1. Cu2ZnI4 (I-42m): r2SCAN+rVV10 theoretical density 5.48 g/cm³, formation energy with respect to competing phases 11 meV/atom, cohesive energy of the solid 2.64 eV/atom
2. Zn3SiAs4 (I-42m): r2SCAN+rVV10 bulk modulus K 72 GPa
3. MgC2 (P-6m2): DFT-r2SCAN theoretical density 2.00 g/cm³, formation energy with respect to competing phases 772 meV/atom, cohesive energy of the solid 4.87 eV/atom; vs experiment: MgC2 (tetragonal, P42/mnm): density 2.07 g/cm³
4. Ba3PdO4 (Pmmm): DFT-HSE06 theoretical smallest direct gap 2.33 eV, theoretical Eg^SOC 1.71 eV
5. Ag3PSe4 (I-42m): DFT-HSE06 theoretical bandgap energy 1.3 eV
6. Al2WO6 (P-31m), temperature: 300, grain: 20, mass of: W, mass: 27.0: Boltzmann equation in r2SCAN, with W's mass set to 27 directionally averaged κL at room temperature from the r2SCAN phonon BTE with one element's mass altered 31.26 W m⁻¹ K⁻¹, largest eigenvalue of κ_lat (r2SCAN, phonon BTE, T = 300 K, one element's mass altered) 34.53 W m⁻¹ K⁻¹, smallest principal component of the lattice thermal conductivity tensor at room temperature from the Boltzmann transport equation with r²SCAN and a modified mass for one element 29.63 W m⁻¹ K⁻¹, lattice thermal conductivity anisotropy κ_max/κ_min at room temperature with one element's mass changed (BTE, r2SCAN) 1.17, r2SCAN BTE isotope-pure κph at room temperature, averaged over directions, with one element assigned a different mass 31.37 W m⁻¹ K⁻¹, r²SCAN BTE mode-averaged phonon linewidth normalized by frequency at room temperature with mass substitution on one element 0.66 %
7. Cd3ZnS4 (I-42m): DFT-r2SCAN elastic shear modulus 21 GPa, Young's modulus (Y) 56 GPa
8. ZnAl5 (P6_3/mmc): DFT-r2SCAN C* 1, CIE L* 97, CIE 1976 colour parameter b* 1, lowest principal plasma energy 8.84 eV, middle principal plasma frequency normalised by the highest 1, solar absorptance of a flat surface 9 %
9. Ca2Cu3Zn8Al6 (Cmcm): DFT-r2SCAN theoretical bandgap energy 0.0 eV
10. rhombohedral barium titanium oxide: DFT-r2SCAN bulk modulus K 115 GPa; vs experiment: bulk modulus 124 GPa (rhombohedral perovskite, 175 K, high-pressure neutron powder diffraction)
11. Ba4CaTiNb2O12 (P6_3mc): DFT-r2SCAN total magnetic moment per atom 0.0 Bohr magnetons per atom
12. ZnGaGeN3 (C222), temperature: 300: DFT-r2SCAN c-axis lattice thermal conductivity at room temperature from the Boltzmann transport equation with r2SCAN 74.90 W m⁻¹ K⁻¹
13. Ba2AgP (Fm-3m): DFT-HSE06 theoretical smallest direct gap 0.93 eV, theoretical density 5.47 g/cm³
14. Sb4Te5 (P-3m1): r2SCAN, from the Fermi surface average plasma frequency (r2SCAN) 6.04 eV
15. LaOSe (I4_1/acd): DFT-r2SCAN bulk modulus K 88 GPa
16. YAgTe2 (P3m1), temperature: 900, bands: hse06, carriers: holes, doping: 19: strained cells' stresses (r2SCAN) longitudinal elastic constant supplied to AMSET 65 GPa
17. Nd3GeS2 (105) (Immm): DFT-r2SCAN specific surface energy 0.8 J/m2
18. silver gallium telluride (AgGaTe2) (I-42d): an optimally tuned hybrid (PBE-based, with a spin-orbit correction) theoretical energy difference ΔEg between the smallest direct and fundamental band gaps using the optimally tuned (OT) hybrid 0.00 eV
19. NiAs-type beryllium telluride: r2SCAN+rVV10 ΔEf 0.1 eV/atom
20. TlMoBr4 (P21/c): DFT-HSE06 theoretical smallest direct gap 3.12 eV
21. Se2S (C2), temperature: 600, bands: hse06, carriers: holes, doping: 19: AMSET without the carriers' screening of phonons (r2SCAN's bands fitted to HSE06's, with spin-orbit coupling) polar optical phonon scattering rate of holes in the pure crystal at 600 K 41.7 per ps, p-type Seebeck coefficient S (10¹⁹ cm⁻³, 600 K, AMSET) 493 μV K⁻¹
22. Ca3La3Bi2Te4 (P-3m1), (01-13) surface: r2SCAN+rVV10 WF 2.9 eV
23. HfNb2O7 (111) (C2/c): DFT-r2SCAN specific surface energy 1.0 J/m2
24. Ta2VO6 (P42/mnm): HSE06, on the structure from r2SCAN, of the electrons alone, at long wavelengths refractive index n 2.414, birefringence magnitude 0.259
25. Sc2O2Te (01-12) (P-3m1): DFT-r2SCAN specific surface energy 0.5 J/m2
26. FePt2SbO8 (P2): Boltzmann equation in the hybrid HSE06 (remark: without scattering by spins) anisotropy factor κ_lat(max)/κ_lat(min) at room temperature from the BTE with the HSE06 hybrid functional 1.18, phonon thermal conductivity κph in the direction where it is lowest, from the Boltzmann equation with HSE06 at room temperature 32.65 W m⁻¹ K⁻¹, HSE06 lattice thermal conductivity κ_lat at room temperature, averaged over x, y and z 36.1 W m⁻¹ K⁻¹
27. Cs5KTi2O7 (Pc): DFT-r2SCAN V/N 23 Å^3/atom
28. Cs2NaPt3IrTe6 (R-3m): r2SCAN+rVV10 total magnetic moment per atom 0.0 Bohr magnetons per atom
29. In2TeSe4 (I4/m): MPB, on r2SCAN+rVV10 with the gap of HSE06 min. pitch of two adjacent waveguides operating at 1550 nm 1063 nm
30. YNiB2 (Pnma): DFT-r2SCAN total magnetic moment per atom 0.0 Bohr magnetons per atom
31. NaCdBS3 (11-2) (Cc): DFT-r2SCAN specific surface energy 0.4 J/m2
32. Sm4TaN5 (C2/m): r2SCAN, for the best-conducting or the mean polarisation lowest plasmon excitation energy (polarization-averaged or polarized along the best-conducting direction) 1.97 eV